According to r2SCANh, orthorhombic LiCuS [Pnma, #62] has a theoretical band gap of 2.13 eV. When LiCuS (phase not stated) is measured, the optical gap is 2.5 eV (forbidden direct transition assumed, sputtered film, optical transmission and reflection). At the HSE06 level, trigonal MgPtTe2Br2 [P3m1, #156] shows a theoretical band gap of 0.95 eV. According to HSE06, monoclinic SbAsO4 [P2_1/m, #11] has a theoretical band gap of 4.71 eV. According to PBE, Tl2FeF5 [Cmc21] has a theoretical band gap of 1.53 eV. According to HSE06, marcasite-type RuSb2 has a theoretical band gap of 0.51 eV. Experimentally, RuSb2 (Pnnm) has a band gap of 0.29 eV (orthorhombic marcasite-type, single crystal, electrical resistivity). According to HSE06, rhombohedral ScAl3O6 [R3, #146] has a theoretical band gap of 7.14 eV. According to HSE06, LiAs5O12 [P21/m] has a theoretical band gap of 4.72 eV. At the r2SCAN+rVV10 level, rhombohedral SrTiF6 [R-3, #148] shows a theoretical band gap of 5.55 eV. According to HSE06, cubic HeAlF3 [Fd-3m, #227] has a theoretical band gap of 11.37 eV. At the G0W0 with spin-orbit coupling level, orthorhombic Co2IBr5 [Fdd2, #43] shows a theoretical band gap of 1.71 eV. According to r2SCAN, TaCoRhAl [F-43m] has a theoretical band gap of 0.00 eV. According to HSE06, monoclinic Bi2Ni5O12 [C2/m, #12] has a theoretical band gap of 1.39 eV.